At the MACE-MPA-0 (machine-learned potential) level, Cr$_2$GeN (space group P6$_3$/mmc) shows a volume of 10.8 Å3/atom.
At the revPBE0 level, C5H4N2O3Se2 (space group P-1) (at 1.5 GPa) shows a calculated band gap of 3.66 eV.
As measured, unstrained Pd2Si (P-62m) has a volume of 13.94 Å³/atom (diffraction). At the SevenNet-0 (machine-learned potential) level, Pd2Si (space group P-62m) (-0.75% uniaxial strain along [11-20]) shows a volume of 14.6 Å3/atom.
At the GGA-PBEsol level, Cu$_2$CoO$_3$ (space group Pmmn) shows a magnetic moment per atom of 0.43 μ_B/atom.
At the GGA-PBEsol level, Co3PtNi2 (space group I41/amd) shows a magnetic moment per atom of 1.13 μ_B/atom.
At the EAM (force field) level, Pd$_8$Al (space group I4/mmm) shows a polycrystalline shear modulus in the Voigt-Reuss-Hill approximation of 45.56 GPa, an isotropic Young's modulus in the Voigt–Reuss–Hill (VRH) scheme of 125.6 GPa, a Poisson's ratio (Voigt–Reuss–Hill average) of 0.378, a speed of sound (longitudinal, polycrystalline) of 4.627 km s⁻¹, a polycrystalline transverse sound velocity of 2.048 km s⁻¹ and an elastic Debye temperature θ$_D$ of 279.5 K.
Measurements on SiO2 (hexagonal) find a density of 2650 kg/m³ (298 K). According to r²SCAN, SiO$_2$ (space group P2$_1$/c) has a density of 2.862 g/cm3, an average distance from each atom to its closest neighbor of 1.649 Å, a unit-cell parameter a of 3.529 Å, a b-axis lattice constant of 7.555 Å, a unit-cell parameter c of 5.231 Å and a conventional unit cell angle β of 90.01 deg.
At the PET-OMAD-S (machine-learned potential) level, CaZnV$_2$O$_7$ (space group C2) shows a frequency of the lowest Γ-point optical mode (negative values denote imaginary frequencies) of 85.64 1/cm.